Crystal  Space group  System  Functional  Result  expt.
HfTaN  Pm  -  PET-OMat-S (machine-learned potential)  formation energy -1.13 eV per atom  -
ScVGe4  F222  -  SevenNet-0 (machine-learned potential)  volume 16.5 Å³ per atom  -
InAl₂As₂Sb  Imm2  uniaxial [001] strain of -3%  r²SCAN  lattice constant a 4.254 Å; lattice constant b 4.284 Å; lattice constant c 17.38 Å; density 4.617 g/cm³; mean distance to the nearest neighbour 2.537 Å; shortest distance from In to its first shell of neighbours 2.630 Å  -
GaTe  -  2D sheet, strained +1.5% along both in-plane axes  rev-vdW-DF2  hole mass (harmonic mean over directions) 1.552 m_e; energy relative to the unstrained cell 3.518 meV/atom; mean in-plane stress, positive in tension 0.984 N/m  -
B-Ta₂O₅  C2/c  at a pressure of 6 GPa  r²SCAN  volume 11.5 Å³ per atom  Ta2O5 (Pmmm) at ambient pressure: volume 12.73 Å³/atom (diffraction)
HfPtS2Se2  Pm  -  GW (G0W0 from PBE)  calculated smallest direct gap 1.387 eV  -
InSe  -  2D sheet  PBE  calculated band gap 1.38 eV  -
CsYCdSe₃  Cmcm  +3.6% shear deformation between [010] and [001]  PBEsol  calculated smallest direct gap 2.082 eV  CsYCdSe3 (Cmcm): optical gap 2.54 eV (for light along the 11.1 Å axis, at an unstated temperature, by optical absorption, on a single crystal)
TiOCl  -  2D sheet, strained +2.4% along both in-plane axes  PBE  calculated band gap 0.00 eV  -
SnS2  -  sheet, -0.8% uniaxial strain along a shortest lattice vector  HSE06@PBE  ionization energy 7.33 eV  -
Cu₃Sn  P6₃/mmc  (0001) plane strained biaxially by -2%  PBEsol  density of states within about 0.2 eV of the Fermi level 0.251 states/eV per atom  -
Cu₂MnHfF₈  I-4  -  PBE+U  largest spin moment on one atom 4.700 μB  -